| Crystal | Space group | experiment | Functional | Enthalpy of formation [eV per atom] |
|---|---|---|---|---|
| Ca2SnO4 | Pbam | - | DFT-r2SCAN | -2.73 |
| rhombohedral Ni15Sc6Si7 | R-3m, rhombohedral | - | DFT-r2SCAN | -0.67 |
| Na3Ta7N12 | C2/m | - | DFT-r2SCAN | -1.11 |
| tetragonal SnPt5Y10 | P4/nbm, tetragonal | - | DFT-r2SCAN | -1.02 |
| tetragonal CaSrTeSe | P4/nmm, tetragonal | - | r²SCAN+rVV10 | -2.15 |
| CsZr4In2Ga2 | Cmmm | - | DFT-r2SCAN | -0.39 |
| monoclinic BiAsO4 | P2_1/m, monoclinic | BiAsO4 (phase not stated): formation enthalpy = -795.21 kJ/mol (298.15 K) | r²SCAN+D4 | -1.47 |
| cubic NdB3C3 | Pm-3n, cubic | - | DFT-r2SCAN | -0.08 |
| tetragonal Bi2CuAc | I4/mmm, tetragonal | - | r²SCAN+rVV10 | -0.62 |
| tetragonal V4AlMg2LiO8 | I4/mmm, tetragonal | - | r²SCAN+U | -2.56 |
| tetragonal SrGeTe2 | P4/mmm, tetragonal | - | r²SCAN+rVV10 | -0.89 |
| Zn20Al19As18P3S20 | Cm | - | r²SCANh | -0.81 |
| tetragonal Zr3Mg2N5 | I4/mmm, tetragonal | - | DFT-PBEsol | -1.58 |
| orthorhombic Co16Sr5Si8 | Cmmm, orthorhombic | - | DFT-r2SCAN | -0.28 |
| tetragonal Zn2SiO4 | I-42d, tetragonal | Zn2SiO4 (R-3): formation enthalpy = -1636.7 kJ/mol, or -2.4233 eV/atom (298 K) | DFT-r2SCAN | -2.25 |
| monoclinic InSr2AsO6 | P2_1/c, monoclinic | - | DFT-r2SCAN | -2.31 |
| tetragonal WNa5SbS8 | P-4, tetragonal | - | DFT-r2SCAN | -0.96 |
| rhombohedral PbSrO3 | R-3, rhombohedral | PbSrO3 (Pnma): formation enthalpy = -949.4 kJ/mol (powder, 298.15 K, isoperibol solution calorimetry in 6M HCl) | DFT-r2SCAN | -1.91 |
| monoclinic AsTeSe | C2/m, monoclinic | - | r²SCAN+rVV10 | -0.04 |
| trigonal Sc4N3H3 | P-3m1, trigonal | - | DFT-r2SCAN | -1.42 |
| trigonal MoTeSe | P-3m1, trigonal | - | rev-vdW-DF2 | -0.44 |
| perovskite TiPrO3 | - | - | DFT-r2SCAN | -3.44 |
| Hf5Pt2Cu3In3Pb2 | Cm | - | r²SCAN+rVV10 | -0.44 |
| triclinic Hf2Sc4PbO12 | P-1, triclinic | - | DFT-r2SCAN | -3.37 |